| Crystal | Symmetry | Case | Functional | V/N [Å^3/atom] | expt. |
|---|---|---|---|---|---|
| Pt<sub>2</sub>Cu<sub>3</sub>Ga<sub>2</sub> | No. 160 | -1.5% uniaxial strain parallel to [0001] | GGA-PBEsol | 13.6 | - |
| V2Si | I4/mmm | - | GGA-PBEsol | 12.7 | - |
| inverse trirutile Cr<sub>2</sub>TeO<sub>6</sub> | - | ferromagnetic configuration | r²SCAN | 10.4 | Cr2TeO6 (P42/mnm): volume 10.35 Å³/atom (diffraction) |
| SrAl<sub>2</sub>SnO<sub>6</sub> | No. 155 | - | SevenNet-l3i5 (machine-learned potential) | 10.7 | - |
| Ca<sub>2</sub>N<sub>2</sub>Br | No. 15 | - | GGA-PBEsol | 17.6 | - |
| SrYNaSe<sub>3</sub> | No. 63 | - | r²SCAN | 26.8 | - |
| Si<sub>7</sub>C | No. 6 | - | GFN1-xTB (tight binding) | 18.9 | - |
| CdHgZn<sub>2</sub>S<sub>4</sub> | No. 121 | -2% uniaxial strain parallel to [001] | PET-MAD-S 1.6 (machine-learned potential) | 22.4 | - |
| RuCu<sub>4</sub>Al<sub>5</sub> | No. 12 | - | r²SCAN | 14.0 | - |
| TiPt<sub>2</sub>Al | No. 123 | (001) biaxial strain, ε = -1% | HSE | 14.5 | - |
| Ba<sub>3</sub>V<sub>2</sub>O<sub>8</sub> | No. 166 | (0001) biaxial strain, ε = -1% | GGA-PBEsol | 15.3 | unstrained Ba3V2O8 (R-3m): volume 15.79 Å³/atom (diffraction) |
| Ti<sub>2</sub>TaCu<sub>6</sub> | No. 191 | at 4.5 GPa | PET-OMAD-S (machine-learned potential) | 12.6 | - |
| In<sub>3</sub>GaS<sub>4</sub>Te<sub>2</sub> | No. 8 | at 3 GPa | r²SCAN | 26.7 | - |
| CsErCdTe<sub>3</sub> | No. 63 | +0.75% uniaxial strain parallel to [001] | GGA-PBEsol | 36.1 | unstrained CsErCdTe3 (Cmcm): volume 36.59 Å³/atom (293 K, diffraction) |
| Cu<sub>2</sub>CdIn<sub>2</sub>Se<sub>5</sub> | No. 8 | (001) biaxial strain, ε = +1.6% | r²SCAN | 25.7 | - |
| IrSnS<sub>4</sub> | No. 10 | - | r²SCAN+D3(BJ) | 19.2 | - |
| CdZn4O5 | I4/mmm | - | r²SCAN | 10.6 | - |
| BaZnPb2 | I4/mmm | +1% uniaxial strain along [110] | SOGGA11 | 30.6 | - |
| TaPt<sub>2</sub>Se<sub>3</sub>Te<sub>3</sub> | No. 156 | - | r²SCAN+rVV10 | 24.5 | - |
| Zr<sub>4</sub>HfAlN<sub>6</sub> | No. 12 | - | PET-OMAD-S (machine-learned potential) | 12.6 | - |
| SnSi3C2Ge2 | Cm | - | GGA-PBEsol | 15.9 | - |
| NaLiBeGeSe<sub>4</sub> | No. 82 | -1% uniaxial strain parallel to [001] | PET-MAD-S 1.6 (machine-learned potential) | 23.1 | - |
| ZnGa2SnO6 | P-6m2 | - | rev-vdW-DF2 | 11.8 | - |
| Sn<sub>2</sub>SiGe<sub>2</sub> | No. 160 | (0001) biaxial strain, ε = +2.4% | GFN1-xTB (tight binding) | 28.1 | - |